* Cs4BeAsP in R3m: DFT-LDA static k value 9
* Sn₃TeO₄Br₂ in Amm2, no. 38: DFT (PBEsol) static k value 62
* zinc germanate (Zn₂GeO₄) in R3̄, no. 148: DFT (r2SCAN) static k value 8 [experimental value: static permittivity 7.02 (polycrystal, infrared dispersion analysis)]
* Cs₂MgSnTe₄ in I4̄2m, no. 121: DFT (PBEsol) static k value 9
* LiAgHgBr4 in I-4: DFT (PBEsol) static k value 8
* Al₂SiSe in I4̄2d, no. 122: DFT (PBEsol) (remark: doubtful) static k value 13
* Cd2Si2AsP3 in C2: DFT (PBEsol) (remark: doubtful) static k value 14
* Sr₂SbBr in R3̄m, no. 166: DFT (PBEsol) (remark: doubtful) static k value 15